First-principles data

formula & symmetry & functional & volume [Å³/atom] & measured \\
\hline
CoNiB & Fmmm & r2SCAN+rVV10 & 9 & - \\
Zn$_5$S$_2$Te$_3$ & I$\bar{4}$m2 & LAK & 26 & - \\
WIr$_3$ & Pm$\bar{3}$m & PET-OMAD-S (machine-learned potential) & 14 & WIr3 (P63/mmc): volume 14.35 Å³/atom (diffraction) \\
CuAgCdSiTe$_4$ & I$\bar{4}$ & PET-OMat-S (machine-learned potential) & 30 & - \\